DFT results

## BaMnCoAs2 in I-4m2
vdW-DF-C09 results
remark: doubtful
ΔEf: -0.6 eV per atom

## Ni3Zn3Sn2 in Pmm2, orthorhombic, -2% strain applied along the [001] axis
DFT-PBE results
DOS within ~0.2 eV of EF: 0.444 states/eV per atom
strain energy: 0.428 meV atom⁻¹
uniaxial normal stress (compression negative): -0.079 GPa

## Ni2Cu3 in C2/m, monoclinic
DFT-PBE results
shortest Cu–X distance (X in the first shell): 2.517 Å
maximum first-shell Cu–neighbour separation r_max: 2.557 Å

## zinc-blende GaAs, at 4 gigapascals
PBE+D3(BJ) results
mean atomic volume: 22 Å3/atom
lab value: GaAs (F-43m) at ambient pressure: volume 22.59 Å³/atom (diffraction)